Calculated properties

Crystal & Symmetry & System & Functional & Remark & Volume [Å³ per atom] & experimental value \\
\hline
ZnTe (zinc telluride) & R$\bar{3}$m & - & PET-OMAD-S+D3(BJ) (machine-learned potential) & - & 24.9 & ZnTe (F-43m): volume = 28.22 Å³/atom (diffraction) \\
BaSr$_{2}$O$_{3}$ & Immm & atomic ordering with Imm2 symmetry & rigid-ion Morse (force field) & - & 18.3 & - \\
NpAs (neptunium monoarsenide) & Fm$\bar{3}$m & - & SCAN+rVV10 & - & 23.9 & volume = 24.67 Å³/atom (diffraction) \\
La$_{3}$Cu$_{3}$Sb$_{4}$ & I$\bar{4}$3d & under 6 GPa & PET-OMAD-S (machine-learned potential) & - & 21.7 & - \\
YNiAl4Ga2 & R-3m & - & PET-OMat-S (machine-learned potential) & - & 18.9 & - \\
scheelite-type lanthanum orthoarsenate & - & - & MACE-MPA-0 (machine-learned potential) & - & 13.7 & - \\
Cs2TaSBr5 & I4mm & - & PET-OMAD-S (machine-learned potential) & - & 33.2 & - \\
Fe2Sb3 & R-3c & -1.5% biaxial strain in the (0001) plane & rVV10 & doubtful & 20.0 & - \\
TaTiN & P4/nmm & - & DFT-r2SCAN & - & 12.6 & - \\
PuPb & Cmmm & - & MACE-MPA-0 (machine-learned potential) & - & 27.9 & - \\
In$_{4}$Bi & P$\bar{3}$m1 & - & DFT-PBEsol & - & 26.7 & - \\
C$_{2}$N$_{2}$S$_{3}$ & Pnma & - & optPBE-vdW & - & 20.0 & volume = 20.20 Å³/atom (diffraction) \\
Au2HgSnS2Te2 & Fmm2 & - & SCAN+rVV10 & - & 27.6 & - \\
Li$_{3}$VO$_{4}$ (trilithium vanadate) & P2/c & -2% [010] uniaxial strain & DFT-r2SCAN & - & 8.2 & unstrained Li3VO4 (Pmn21): volume = 10.65 Å³/atom (diffraction) \\
RbCu$_{4}$Bi$_{3}$ & P4/mmm & - & SevenNet-l3i5 (machine-learned potential) & - & 24.6 & - \\
MgCdSc3Ag & I4/mmm & +1% biaxial strain in the (110) plane & PET-MAD-S 1.6 (machine-learned potential) & - & 21.6 & - \\